Compound; Symmetry; expt.; Method; Volume [Å³ per atom]
ilmenite nickel titanate; R-3; volume = 10.11 Å³/atom (diffraction); DFT-PBE; 10